At the PET-OMat-S+D3(BJ) (machine-learned potential) level, Al2PAs [Cm] (remark: without LO-TO splitting) shows a highest phonon wavenumber at q = 0 (without LO–TO splitting) of 435 cm-1.

At the DFT (PBEsol) level, CuS [P42/mmc] shows a cell volume per atom of 17.4 Å3/atom. Experimentally, CuS (P63/mmc) has a volume of 17.01 Å³/atom (diffraction).

At the PET-MAD-S 1.6 (machine-learned potential) level, Pt4S4SeTe3 [R3m] shows an E_form of -0.45 eV atom⁻¹.

According to DFT (PBEsol), ReHfBa2O6 [P4/mmm] (+3.38% shear strain between [110] and [001]) has an average DOS within approximately ±0.2 eV of the Fermi level of 0.264 states/eV per atom.

According to rigid-ion Morse (force field), theta-Al2O3 (+2.25% shear strain between [001] and [010]) has a lowest zone-centre optic mode frequency (negative when imaginary) of 176.5 cm-1.

According to DFT (PBEsol), NaTlH2O2 [Pm] has an average distance from the Tl site to its 15 nearest neighbors of 3.077 Å.

According to PET-OMat-S (machine-learned potential), rock-salt CdTe [Fm-3m] (-2.25% uniaxial strain along [110]) has a cell volume per atom of 28.6 Å3/atom. As measured, unstrained CdTe (F-43m) has a volume of 34.01 Å³/atom (diffraction).

According to DFT (PBE), V2Pb2O7 [Fd-3m] (remark: without LO-TO splitting) has a highest phonon wavenumber at q = 0 (without LO–TO splitting) of 666 cm-1.

At the PBE0 level, TiO2 [P21/c] (on the lattice of HfO2) shows a calculated E_g of 4.82 eV. Experiment gives unstrained TiO2 (anatase, I41/amd) a band gap of 3.2 eV.

At the rev-vdW-DF2 level, NbTaHfSe6 [P3m1] shows an average DOS within approximately ±0.2 eV of the Fermi level of 0.496 states/eV per atom.

At the PBE+U level, Al7Au3Gd [R-3c] shows a cell parameter a of 8.114 Å and a c of 21.16 Å. Measurements on Al7Au3Gd (R-3c) find a = 8.038, c = 20.947 Å (diffraction).

At the r2SCAN meta-GGA level, WTiO5 [Pm] (remark: doubtful: it includes the strain energy of another functional's geometry) shows an E_form of -2.64 eV atom⁻¹.

At the PET-OMat-S (machine-learned potential) level, C15 Ru2Th shows a shear modulus (VRH average) of 6.61 GPa, a Hill Young's modulus E_H of 19.56 GPa, a C11 of 168.1 GPa, a C12 of 161.1 GPa, a C44 of 10.11 GPa and a ν_VRH of 0.480.

At the revPBE+SOC level, Mo3TaN4 [C2/m] shows an average DOS within approximately ±0.2 eV of the Fermi level of 0.468 states/eV per atom.

At the DFT (PBE) level, NiIrGeSi [Pm] shows a cell volume per atom of 14.3 Å3/atom.

According to r2SCAN meta-GGA, PdTe2 [P-3m1] has an average DOS within approximately ±0.2 eV of the Fermi level of 0.462 states/eV per atom.